compound, symmetry, system, experiment, functional, result
AgInGeO4, No. 82, "(100) surface, 5.4 Å thick film", -, HSE06, theoretical smallest direct gap 2.268 eV
La3ScO6, Amm2, "(010) surface, 9.3 Å film", -, HSE06, theoretical smallest direct gap 3.819 eV
RaO, -, "(11-20) thin film, ca. 12 Å thick", -, HSEsol+SOC, theoretical smallest direct gap 1.906 eV
CaCuBi, F-43m, "(110) surface, 7.0 Å film", -, HSE06, theoretical smallest direct gap 0.703 eV
HgS, No. 31, -, HgS (P3221): band gap = 2.0 eV, HSE06, theoretical smallest direct gap 1.434 eV; 50th-percentile optical transition energy 4.625 eV
InGa3N2As2, No. 156, "(11-20) surface, 9.1 Å thick film", -, HSE06, theoretical smallest direct gap 0.574 eV
BaCaAsF, -, "(101) film, about 8 Å thick (on the ordered crystal's own axes), with Zn for the outermost Ca", -, PBEsol, theoretical smallest direct gap 1.152 eV
Na2PtSe2, Cmc21, "(100) surface, 7.4 Å film", -, HISS, theoretical smallest direct gap 1.845 eV
LiBa2AlS4, No. 11, -, -, vdW-DF3-opt2, theoretical smallest direct gap 2.343 eV
α-Rb2Te, Pnma, "(010) surface, 11.0 Å film", -, r²SCAN+D3(BJ)-ATM, theoretical smallest direct gap 2.022 eV
CsAuSe2S, C2/c, -, -, LDA, theoretical smallest direct gap 1.560 eV
ZrSe2Br2, P-1, "sheet, 2 layers", -, HSEsol, theoretical smallest direct gap 2.189 eV
MoSSe, No. 160, "nanosheet, 4L", -, optB88-vdW, theoretical smallest direct gap 1.352 eV
Sb2SeTe2, C2/m, "sheet, 1 layer", "bulk Sb2SeTe2 (alloy, R-3m): band gap = 0.42 eV (98 K, FTIR)", HSE06, theoretical smallest direct gap 1.158 eV
Ca4AuAgN2, No. 38, "(010) surface, 7.0 Å thick film", -, HISS, theoretical smallest direct gap 0.259 eV
WMoS2Te2, No. 6, "nanosheet, 2L", -, HSE06, theoretical smallest direct gap 1.479 eV